{"formula": "PtB (platinum monoboride)", "sg": "P-3m1, #164", "lab value": "PtB (P63/mmc): volume = 9.91 Å³/atom (diffraction)", "xc": "PET-OMat-S (machine-learned potential)", "volume [Å^3/atom]": 11.9}